trigonal NbSn₂SSe₅ [P3m1, No. 156], P = 3 GPa by PBEsol+DMFT -> theoretical band gap 0.00 eV
hexagonal La₅ZnPb₃ [P6₃/mcm, No. 193], +1.6% (0001) biaxial strain by HSE12 -> theoretical band gap 0.00 eV
orthorhombic LaRhSi₂ [Cmcm, No. 63] by vdW-DF2 -> theoretical band gap 0.00 eV [measured: band gap = 0 eV (oC16 (CeNiSi2 type), a metal, no gap)]
Sb2AsS2 [C2/m] by HSE06+D3 -> theoretical band gap 0.61 eV
Rh5PtNi4 [P3m1], -1.2% uniaxial strain along [0001] by HSE12 -> theoretical band gap 0.00 eV
tetragonal SrO₂ [I4/mmm, No. 139] by HSE06 -> theoretical band gap 4.62 eV
tetragonal Ir₆InAl [P4/mmm, No. 123] by HSE12s -> theoretical band gap 0.00 eV
orthorhombic KLaAs [Imm2, No. 44], P = 6 GPa by WC -> theoretical band gap 0.00 eV
Bi2Se [P-3m1] by HSE06+D3(BJ) -> theoretical band gap 0.00 eV
orthorhombic Ta₃W₂Mo [Cmmm, No. 65] by optB88-vdW -> theoretical band gap 0.00 eV
orthorhombic HfZr₂Pt₄Ge₄ [Immm, No. 71], P = 8 GPa by MVS -> theoretical band gap 0.00 eV
tetragonal MoO₃ [P4̄2₁m, No. 113] by M06-SX -> theoretical band gap 2.75 eV [measured: MoO3 (orthorhombic, Pnma): band gap = 3.03 eV (powder, UV-vis diffuse reflectance)]
tetragonal Hf₂Cu₂GaSiAs₂ [P4̄m2, No. 115] by HISS -> theoretical band gap 0.00 eV
tetragonal Mg₂Pt₉Ni [P4/mmm, No. 123] by vdW-DF2 -> theoretical band gap 0.00 eV
BeCdSi2As4 [I-4] by LDA -> theoretical band gap 1.03 eV
trigonal Mg₃Nb₆O₁₁ [P3̄m1, No. 164], +0.75% (101̄0) biaxial strain by evGW@r2SCAN -> theoretical band gap 1.36 eV